First-principles data

Q: What does PBE give for Al (space group Fm-3m) (-2% uniaxial strain along [111])?
A: The volume is 16 Å³/atom.
Experiment gives unstrained Al (Fm-3m) a volume of 16.41 Å³/atom (diffraction).

Q: What does MACE-MPA-0 (machine-learned potential) give for Al2AgCo (space group #156)?
A: The elastic constant C44 is 31.67 GPa.

Q: What does PBE give for TiSnPb2O6 (space group #160) (+0.8% uniaxial strain along [0001])?
A: The lattice constant a is 5.728 Å, the lattice constant c is 14.30 Å, the density is 8.299 g/cm³, the mean distance to the nearest neighbour is 2.081 Å, the shortest distance from Sn to its first shell of neighbours is 2.034 Å and the longest distance from Sn to its first shell of neighbours is 2.148 Å.

Q: What does SevenNet-0+D3(BJ) (machine-learned potential) give for Bi2LiRbO6 (space group #155)?
A: The formation energy is -1.1 eV/atom.

Task: estimate the PBE result for zinc telluride (+3% uniaxial strain along [110]).
Answer: energy relative to the unstrained cell 4.495 meV/atom and uniaxial stress, positive in tension 1.666 GPa

Q: What does PBEsol give for Al6P3As2Sb (space group #5) (+2.4% shear strain between [010] and [001])?
A: The hole mass (harmonic mean over directions) is 0.272 m_e, the energy relative to the unstrained cell is 2.111 meV/atom and the shear stress is 1.246 GPa.

Q: What does PBE+U give for FeBa2O3 (space group #15)?
A: The magnetic moment is 0.0 μB/atom.

Q: What does PBE0 give for antifluorite dirubidium telluride?
A: The theoretical band gap is 3.4 eV.
Experimentally, Rb2Te (phase not stated) has a band gap of 3.3 eV.

Q: What does PBEsol give for In6P5As (space group #21) (+2% biaxial strain in the (001) plane)?
A: The volume is 26 Å³/atom.

Q: What does EAM (force field) give for Co3Au5 (space group P4mm) (remark: without LO-TO splitting)?
A: The highest zone-center phonon is 244 cm-1.

Task: estimate the PBE result for TiZrN2 (space group #187).
Answer: volume 11 Å³/atom

Q: What does MACE-MPA-0 (machine-learned potential) give for Co3Cd2MgO6 (space group #156)?
A: The lowest optical phonon at the zone centre (negative if imaginary) is 25.83 cm⁻¹.

Task: estimate the PBE result for Cd4Se2STe (space group #25) (-1.5% uniaxial strain along [100]).
Answer: volume 30 Å³/atom

Task: estimate the r2SCAN result for Pd4ZrCaP4 (space group #12) (+1% biaxial strain in the (100) plane, other dimensions held).
Answer: mean distance to the nearest neighbour 2.446 Å, shortest distance from Ca to its first shell of neighbours 3.120 Å and longest distance from Ca to its first shell of neighbours 3.250 Å

Task: estimate the PET-OMat-S (machine-learned potential) result for Zr5CN4 (space group #166).
Answer: formation energy -1.7 eV/atom

Q: What does PBEsol give for Ga3AlP4 (space group #215) (+1.2% biaxial strain in the (001) plane)?
A: The electron effective mass is 0.31 m_e.

Q: What does PET-OMat-S (machine-learned potential) give for AlIn7P8 (space group #111)?
A: The shear modulus (Hill average) is 32.90 GPa, the Young's modulus (Hill average) is 83.72 GPa, the elastic constant C11 is 90.05 GPa, the elastic constant C12 is 46.88 GPa, the elastic constant C13 is 46.83 GPa and the elastic constant C33 is 90.20 GPa.

Q: What does PBEsol give for Nb4ZrC2N3 (space group #160)?
A: The density of states within about 0.2 eV of the Fermi level is 0.404 states/eV per atom.

Q: What does PBEsol+D3(BJ) give for InGa6AlN8 (space group Cm) (+1.5% uniaxial strain along [100])?
A: The theoretical smallest direct gap is 1.463 eV.

Q: What does PBEsol give for Ni2FeMoP2 (space group #38) (-2% biaxial strain in the (001) plane)?
A: The longest distance from Fe to its first shell of neighbours is 2.705 Å and the strain normal to the (001) plane is 2.091 %.

Q: What does LDA give for FeSi-type osmium monosilicide?
A: The theoretical band gap is 0.5 eV.
As measured, it has a band gap of 0.34 eV (direct).

Q: What does PBE give for Nb4CN3 (space group Cmmm)?
A: The formation energy is -0.9 eV/atom.

Q: What does PBE+D3(BJ) give for zirconium chloride (space group #13)?
A: The volume is 28 Å³/atom.
As measured, it has a volume of 27.82 Å³/atom (diffraction).

Q: What does PBE+U give for strontium titanium trioxide (space group #99) (remark: doubtful: it includes the strain energy of another functional's geometry)?
A: The energy relative to the Amm2 structure is 0.27 meV/atom.